In the lab, unstrained Al2O3 (C2/m) shows a volume of 9.37 Å³/atom (diffraction). Within rigid-ion Morse (force field), theta-Al2O3 (-2% biaxial strain in the (001) plane) is found to have an atomic volume of 8.7 Å³/atom.
Ag2TeI4 (space group I4/m) was studied in MACE-MPA-0 (machine-learned potential), where its atomic volume equals 40.3 Å³/atom.
Within r²SCAN-L, NbMoPt6Zn4 (space group I4/mmm) is found to have an atomic volume of 15.0 Å³/atom.
Lu3NbN4 (space group Cmmm) was studied in HSE, where its atomic volume equals 12.4 Å³/atom.
Within PET-OMat-S (machine-learned potential), InBi2Te (space group P-1) is found to have an atomic volume of 35.0 Å³/atom.
LiTaRuGe (space group F-43m) was studied in rMS-RPBEl, where its atomic volume equals 14.0 Å³/atom.
In the lab, unstrained Ta2O5 (Pmmm) shows a volume of 12.73 Å³/atom (diffraction). Ta2O5 (space group Cmmm) (-1% biaxial strain in the (001) plane) was studied in LDA, where its atomic volume equals 13.2 Å³/atom.
In the lab, BiTaO4 (Pnna) shows a volume of 13.72 Å³/atom (diffraction). Within r²SCAN+D3(BJ), BiTaO4 (space group Cm) is found to have an atomic volume of 15.1 Å³/atom.